Simulation summary

HfZrS4 [C2/m], sheet, 2 layers by HSE06@PBE → calculated direct band gap 2.155 eV
orthorhombic In₂AlP₂Sb [Imm2] by PBEsol → average volume per atom 26.4 Å³/atom
rhombohedral Cd₂GeSiO₆ [R3], gallium dopant on a silicon site, 1/4 substitution by PET-OMat-S (machine-learned potential) → substitution energy 3.29 eV
NiSi2 [Fm-3m], (110) surface, 11.5 Å film by PBE → surface energy 1.08 J/m^2
orthorhombic HfTa₂ZrNbC₅(010) [Imm2], 9.0 Å slab by r²SCAN (remark: doubtful: it includes the strain energy of another functional's geometry) → surface energy 1.53 J/m^2
Sn3ZnO4 [Pmm2] by LDA → K0 36 GPa
tetragonal TiTaO₄(110) [I4₁md], 9.5 Å slab by PW91 (remark: doubtful: it includes the strain energy of another functional's geometry) → surface energy 0.87 J/m^2
rutile MoO2 [P42/mnm] by PBEsol → total magnetic moment per atom 0.62 μB per atom
α-magnesium bismuthide [P3̄m1] by MACE-MPA-0+D3(BJ) (machine-learned potential) → average volume per atom 27.5 Å³/atom
corundum-type indium oxide(0001), 9.7 Å slab by PBE0@PBE → ionization potential (IP) 8.10 eV; vs measured: In2O3 (Ia-3): ionisation energy 8.15 eV
monoclinic GeSi₂N₄ [Pm] by HSE03 → calculated widest gap in the density of states around EF 5.000 eV, calculated E_LUMO − E_HOMO 5.000 eV
hcp Sr [P63/mmc], (10-10) surface, 10.8 Å film by optB86b-vdW (remark: doubtful: it includes the strain energy of another functional's geometry) → surface energy 0.42 J/m^2
trigonal ordered In₀.₅Ga₀.₅N [P3m1] by PBE (remark: doubtful: the k-mesh, or the interpolation on it, may be too coarse) → calculated widest gap in the density of states around EF 0.449 eV; vs measured: In0.5Ga0.5N (alloy, wurtzite, P63mc): band gap 1.75 eV (film, 295 K, optical absorption)
orthorhombic ordered AlP₀.₆As₀.₄(100) [Imm2], 7.9 Å slab by HSE06@PBE → electron affinity (EA) 4.04 eV
rhombohedral Al₂CS(112̄0) [R3m], 3.5 Å slab by SevenNet-0 (machine-learned potential) → surface energy 0.57 J/m^2
CoFe, slab cut parallel to the (112̄0) plane, film thickness ~9 Å by LDA (remark: doubtful: a missing or small moment may come from starting with too little spin, or none) → work function φ 4.82 eV
Cd5SSe2Te2 [R3m], (11-20) surface, 8.9 Å film by PW91 → ionization potential (IP) 5.61 eV
tetragonal Si₃CGe₂(100) [I4̄m2], 3.6 Å slab by PBEsol (remark: doubtful: the gap is so narrow that the bands may be crossed or inverted) → calculated direct band gap 0.030 eV
rhombohedral Al₅PAs₃Sb [R3m] by r²SCAN → average volume per atom 23.6 Å³/atom
orthorhombic Mo₃CoB₃ [Cmcm] by PBEsol → lattice parameter a 3.141 Å, b 8.387 Å, cell length c 10.69 Å, ρ_calc 8.946 g/cm^3, average distance from each atom to its closest neighbor 2.085 Å, average bond length from Co to its 4 closest atoms 2.045 Å
orthorhombic TaW₂(100) [Fmmm], 4.8 Å slab by PBE (remark: doubtful: the cells may differ in a second way, such as a distortion that only some of them made, so their differences needn't come from the stated change) → electronic DOS in a window of about ±0.2 eV centered on the Fermi energy 1.405 states/eV per atom
ZrS2 [P21/c] by HSE06@PBE → calculated direct band gap 1.932 eV
orthorhombic Sr₃ZrHf₂O₉ [Cmmm] by MACE-MPA-0 (machine-learned potential) → highest Γ-point phonon frequency of the simulation cell 804.6 cm-1
GeCSi10 [P1], P substituting for Si (site 7 of 10), 1 in 30 by r²SCAN → lattice parameter a 3.768 Å, b 7.495 Å, cell length c 8.294 Å, mean dopant–neighbour distance over the 4 closest atoms 2.363 Å, relative change in volume per atom -0.564 %